LuAuSn (F-43m): calculated and measured properties

Lattice thermal conductivity at 300 K: expt.: 9 W/(m K) (thermal conductivity, polycrystal, 300 K, less the electrons' part, flash diffusivity with Dulong-Petit heat capacity) | calculated: Boltzmann equation in PET-MAD, on a structure that the potential relaxed and DFT didn't, by the Boltzmann equation in a learned potential 7.18 W/(m K)